DFT results

[PET-OMat-S (machine-learned potential)] GaAlNP (space group Pm, #6): heat of formation = -0.5 eV atom⁻¹
[PET-MAD-S 1.6 (machine-learned potential)] CdMg₄SSe₄ (space group Imm2, #44): heat of formation = -1.4 eV atom⁻¹
[MACE-MPA-0 (machine-learned potential)] CuP₂VSe₆ (space group C2, #5) (remark: doubtful: it includes the strain energy of another functional's geometry): heat of formation = -0.3 eV atom⁻¹
[DFT-r2SCAN] Ga₃AlN₃Sb (space group Pmm2, #25): heat of formation = -0.5 eV atom⁻¹
[SevenNet-0 (machine-learned potential)] Pb₂HfTiSe₆ (space group Pmm2, #25): heat of formation = -0.8 eV atom⁻¹
[MACE-MPA-0 (machine-learned potential)] GaAlN₂ (space group P4/mmm, #123): heat of formation = -0.6 eV atom⁻¹
[WC] Sn₂SSe₃ (space group C2, #5) (remark: doubtful: it includes the strain energy of another functional's geometry): heat of formation = -0.3 eV atom⁻¹
[MACE-MPA-0 (machine-learned potential)] Ta₃Ni₃Ge₂Si (space group P-6, #174): heat of formation = -0.4 eV atom⁻¹
[PET-MAD-S 1.6 (machine-learned potential)] Sn4Si3C (space group P3m1): heat of formation = 0.7 eV atom⁻¹
[vdW-DF-C09] BiRuO₃ (space group R3c, #161): heat of formation = -1.2 eV atom⁻¹
[PET-OMAD-S (machine-learned potential)] tantalum monocarbide (space group P6₃mc, #186), relaxed from P63mc polymorph 1: heat of formation = -0.1 eV atom⁻¹; vs expt.: TaC (Fm-3m): formation enthalpy -144.1 kJ/mol, or -0.7467 eV/atom (compiled thermochemical value)
[DFT-PBE] Cu₃NbSe₂S₂ (space group Cmm2, #35): heat of formation = -0.6 eV atom⁻¹
[MACE-MPA-0 (machine-learned potential)] AgCuGa2O4 (space group P-6m2): heat of formation = -1.4 eV atom⁻¹
[DFT-PBE] ZrHfS₄ (space group R-3m, #166) (remark: doubtful: it includes the strain energy of another functional's geometry): heat of formation = -1.3 eV atom⁻¹
[PW91] HfNb2TiSi8 (space group Amm2): heat of formation = -0.4 eV atom⁻¹
[DFT (LDA)] NaHgCl₂ (space group P4/mmm, #123): heat of formation = -1.3 eV atom⁻¹
[DFT-PBE] TiPd2Te4Se2 (space group P3m1) (remark: doubtful: it includes the strain energy of another functional's geometry): heat of formation = -0.3 eV atom⁻¹
[DFT-PBEsol] Mg₅S₃Se₂ (space group R3m, #160): heat of formation = -1.3 eV atom⁻¹
[DFT-PBEsol] Be₂ZnH₆ (space group C222, #21): heat of formation = 0.0 eV atom⁻¹
[DFT-PBE] LiCuIn₂Se₄ (space group I-4, #82) (remark: doubtful: it includes the strain energy of another functional's geometry): heat of formation = -0.6 eV atom⁻¹
[DFT-PBEsol] CsCuS₂ (space group Cmcm, #63): heat of formation = -0.6 eV atom⁻¹
[DFT (LDA)] NiTi (space group P4/mmm): heat of formation = -0.4 eV atom⁻¹; vs expt.: NiTi (phase not stated): formation enthalpy -15.9 kcal/mol (298 K)
[MACE-MPA-0 (machine-learned potential)] TiWMoNi (space group F-43m): heat of formation = -0.1 eV atom⁻¹
[DFT-PBE] Al3PAsSb (space group P3m1): heat of formation = -0.4 eV atom⁻¹
[optB88-vdW] Ni₃SO₆ (space group R3, #146), ferromagnetic (remark: doubtful: it includes the strain energy of another functional's geometry): heat of formation = -0.9 eV atom⁻¹
[DFT-PBE] Sc₂In₂AlGaN₆ (space group Cm, #8): heat of formation = -0.8 eV atom⁻¹
[DFT-PBEsol] Ge₃Si₅ (space group P3m1, #156): heat of formation = 0.0 eV atom⁻¹
[DFT (LDA)] Hg₂GeSe₄ (space group Ama2, #40): heat of formation = -0.1 eV atom⁻¹
[PET-OMat-S (machine-learned potential)] Mg3Cd5Se2Te6 (space group R3m): heat of formation = -0.7 eV atom⁻¹
[DFT-r2SCAN] La₂YAl₃O₉ (space group P4/mmm, #123): heat of formation = -3.6 eV atom⁻¹
[DFT-r2SCAN] PdAgSn2Al2 (space group P-6m2) (remark: doubtful: it includes the strain energy of another functional's geometry): heat of formation = 0.0 eV atom⁻¹
[DFT-PBEsol] Re2Se3Te (space group Pmn21) (remark: doubtful: it includes the strain energy of another functional's geometry): heat of formation = 0.0 eV atom⁻¹